First-principles data

Zr₄GeP₇ (No. 6)
functional: r²SCAN
ρ_calc: 5.311 g cm⁻³
mean nearest-neighbour distance: 2.609 Å
a: 6.509 Å
b lattice parameter: 3.531 Å
length of lattice vector c: 8.902 Å
interaxial angle β in the conventional cell: 90.29 deg

tuite (Ca₃P₂O₈)
functional: GGA-PBEsol
ρ_calc: 3.502 g cm⁻³
mean nearest-neighbour distance: 1.717 Å
a: 5.236 Å
length of lattice vector c: 18.58 Å
avg. 1NN shell distance (Ca site): 2.537 Å
expt.: density 3.462 g/cm³ (γ (tuite structure), synthetic, directly measured density), a = 5.251, c = 18.692 Å (300 K, synchrotron powder X-ray diffraction)

Ba2TiSiO6 (Fm-3m)
functional: r²SCAN
ρ_calc: 6.322 g cm⁻³
mean nearest-neighbour distance: 2.055 Å
a: 7.771 Å
average distance from the Ba site to its 12 nearest neighbors: 2.749 Å

SnS₂ (No. 227), [110] axis strained uniaxially by +1%
functional: r²SCAN
ρ_calc: 4.250 g cm⁻³
mean nearest-neighbour distance: 2.574 Å
minimum first-shell distance around S: 2.574 Å
longest S–neighbour distance in the first coordination sphere: 2.587 Å
mean ε_trans: -0.219 %
expt.: unstrained SnS2 (P-3m1): density 4.6 g/cm³ (specific gravity relative to water)

Ag2ZnO4 (I41/a)
functional: GGA-PBEsol
ρ_calc: 7.165 g cm⁻³
mean nearest-neighbour distance: 2.004 Å
a: 5.572 Å
length of lattice vector c: 10.31 Å
average distance from the Ag site to its 4 nearest neighbors: 2.000 Å

SnSSe (P3m1), P3m1 order with 20% unlike pairs
functional: r²SCAN+D3(BJ)
ρ_calc: 5.170 g cm⁻³
mean nearest-neighbour distance: 2.632 Å
a: 3.743 Å
length of lattice vector c: 30.41 Å

CdHgBr₄ (No. 12)
functional: PBE+D3(BJ)
ρ_calc: 5.928 g cm⁻³
mean nearest-neighbour distance: 2.808 Å
a: 12.77 Å
b lattice parameter: 4.034 Å
length of lattice vector c: 6.997 Å
interaxial angle β in the conventional cell: 100.4 deg

SiC (P3m1)
functional: GGA-PBE
ρ_calc: 3.156 g cm⁻³
mean nearest-neighbour distance: 1.898 Å
a: 3.099 Å
length of lattice vector c: 12.68 Å
closest interatomic contact involving silicon: 1.897 Å
expt.: SiC (6H, P63mc): density 3.21 g/cm³

GeBiSbS₄ (No. 119)
functional: GGA-PBE
ρ_calc: 5.197 g cm⁻³
mean nearest-neighbour distance: 2.757 Å
a: 5.569 Å
length of lattice vector c: 10.96 Å
avg. 1NN shell distance (S site): 2.776 Å

KLiTa₂S₆ (No. 146)
functional: GGA-PBEsol
ρ_calc: 4.837 g cm⁻³
mean nearest-neighbour distance: 2.425 Å
a: 6.592 Å
length of lattice vector c: 16.43 Å
avg. 1NN shell distance (S site): 2.496 Å

Nb₆InSi (No. 200)
functional: GGA-PBEsol
ρ_calc: 8.457 g cm⁻³
mean nearest-neighbour distance: 2.583 Å
a: 5.161 Å
average distance from the Si site to its 12 nearest neighbors: 2.864 Å

PbCaZrSnO₆ (No. 216)
functional: GGA-PBEsol
ρ_calc: 6.746 g cm⁻³
mean nearest-neighbour distance: 2.205 Å
a: 8.167 Å

Mn₂SbCd (No. 187)
functional: GGA-PBE
ρ_calc: 6.789 g cm⁻³
mean nearest-neighbour distance: 2.757 Å
a: 4.081 Å
average distance from the Cd site to its 6 nearest neighbors: 2.801 Å

HfO₂ (No. 164)
functional: PBE+D3(BJ)
ρ_calc: 8.364 g cm⁻³
mean nearest-neighbour distance: 2.099 Å
a: 3.227 Å
length of lattice vector c: 4.633 Å
average distance from the O site to its 3 nearest neighbors: 2.099 Å
expt.: HfO2 (phase not stated): density 10 g/cm³

LaRe2SiC (Cmcm)
functional: GGA-PBEsol
ρ_calc: 11.33 g cm⁻³
mean nearest-neighbour distance: 2.232 Å
a: 4.051 Å
b lattice parameter: 10.90 Å
length of lattice vector c: 7.320 Å
average distance from the La site to its 4 nearest neighbors: 2.769 Å

TiSi₂ (No. 225)
functional: GGA-PBE
ρ_calc: 3.280 g cm⁻³
mean nearest-neighbour distance: 2.576 Å
a: 5.950 Å
average distance from the Ti site to its 8 nearest neighbors: 2.576 Å
expt.: TiSi2 (orthorhombic, Fddd): density 4.15 g/cm³ (theoretical density)

Ge₇Sn (No. 8)
functional: GGA-PBEsol
ρ_calc: 5.368 g cm⁻³
mean nearest-neighbour distance: 2.474 Å
a: 13.57 Å
b lattice parameter: 4.090 Å
length of lattice vector c: 7.100 Å
interaxial angle β in the conventional cell: 99.97 deg

TiNbO4 (Pmn21)
functional: GGA-PBE
ρ_calc: 5.002 g cm⁻³
mean nearest-neighbour distance: 1.989 Å
a: 2.982 Å
b lattice parameter: 9.551 Å
length of lattice vector c: 4.774 Å
average distance from the Nb site to its 6 nearest neighbors: 2.038 Å

Al₂H (No. 166)
functional: GGA-PBE
ρ_calc: 2.563 g cm⁻³
mean nearest-neighbour distance: 2.120 Å
a: 2.859 Å
length of lattice vector c: 15.10 Å
avg. 1NN shell distance (Al site): 2.120 Å

AgRu (No. 51)
functional: GGA-PBEsol
ρ_calc: 11.49 g cm⁻³
mean nearest-neighbour distance: 2.562 Å

Pb₂ZrHfO₆ (No. 8)
functional: GGA-PBE
ρ_calc: 8.735 g cm⁻³
mean nearest-neighbour distance: 2.124 Å
a: 5.975 Å
b lattice parameter: 5.905 Å
length of lattice vector c: 8.407 Å
interaxial angle β in the conventional cell: 90.96 deg

TeSe₂ (No. 96)
functional: GGA-PBE
ρ_calc: 4.848 g cm⁻³
mean nearest-neighbour distance: 2.623 Å
a: 6.526 Å
length of lattice vector c: 9.187 Å
avg. 1NN shell distance (Se site): 2.623 Å

BP (No. 42)
functional: rev-vdW-DF2
ρ_calc: 2.117 g cm⁻³
mean nearest-neighbour distance: 1.852 Å
a: 3.214 Å
b lattice parameter: 7.347 Å
length of lattice vector c: 5.552 Å
average distance from the P site to its 3 nearest neighbors: 1.853 Å
expt.: BP (sphalerite, F-43m): density 2.97 g/cm³ (theoretical (X-ray) density)

MnCoPI (No. 156)
functional: GGA-PBE
ρ_calc: 5.841 g cm⁻³
mean nearest-neighbour distance: 2.396 Å
a: 3.616 Å
length of lattice vector c: 6.821 Å
average distance from the Co site to its 4 nearest neighbors: 2.247 Å

vacancy-ordered double perovskite Cs₂SnCl₆ (No. 225)
functional: GGA-PBE
ρ_calc: 3.201 g cm⁻³
mean nearest-neighbour distance: 2.772 Å
a: 10.74 Å
average distance from the Sn site to its 6 nearest neighbors: 2.478 Å
expt.: a = 10.37 Å (K2PtCl6 type (J1_1))

ceria (CeO₂), (001) in-plane biaxial strain of -1%
functional: GGA-PBEsol
ρ_calc: 7.370 g cm⁻³
mean nearest-neighbour distance: 2.327 Å
minimum first-shell distance around O: 2.327 Å
longest O–neighbour distance in the first coordination sphere: 2.327 Å
(001) out-of-plane strain: 0.634 %
expt.: unstrained CeO2 (Fm-3m): density 7.3 g/cm³ (given as specific gravity)

InGaTe₂ (No. 187)
functional: PBE+D3(BJ)
ρ_calc: 5.635 g cm⁻³
mean nearest-neighbour distance: 2.690 Å
a: 4.182 Å
length of lattice vector c: 17.11 Å
average distance from the Te site to its 3 nearest neighbors: 2.768 Å

HfTaSiGe (Pm)
functional: GGA-PBEsol
ρ_calc: 11.70 g cm⁻³
mean nearest-neighbour distance: 2.546 Å
a: 5.131 Å
b lattice parameter: 3.778 Å
length of lattice vector c: 7.210 Å
interaxial angle β in the conventional cell: 110.8 deg

PbHfO₃ (No. 62)
functional: GGA-PBEsol
ρ_calc: 10.56 g cm⁻³
mean nearest-neighbour distance: 2.171 Å
a: 5.782 Å
b lattice parameter: 8.164 Å
length of lattice vector c: 5.778 Å
closest interatomic contact involving lead: 2.550 Å

InAlO3 (R3c)
functional: GGA-PBEsol
ρ_calc: 6.148 g cm⁻³
mean nearest-neighbour distance: 1.938 Å
a: 5.153 Å
length of lattice vector c: 13.38 Å
average distance from the In site to its 6 nearest neighbors: 2.190 Å

Rb₂PtI₆ (No. 225), (001) in-plane biaxial strain of +3%
functional: r²SCAN
ρ_calc: 4.981 g cm⁻³
mean nearest-neighbour distance: 2.990 Å
minimum first-shell distance around Rb: 4.016 Å
longest Rb–neighbour distance in the first coordination sphere: 4.143 Å
(001) out-of-plane strain: -3.736 %

LuAu₂ (No. 139)
functional: GGA-PBE
ρ_calc: 15.48 g cm⁻³
mean nearest-neighbour distance: 2.966 Å
a: 3.689 Å
length of lattice vector c: 8.969 Å
average distance from the Au site to its 10 nearest neighbors: 3.005 Å
expt.: a = 3.623, c = 8.875 Å (MoSi2 type)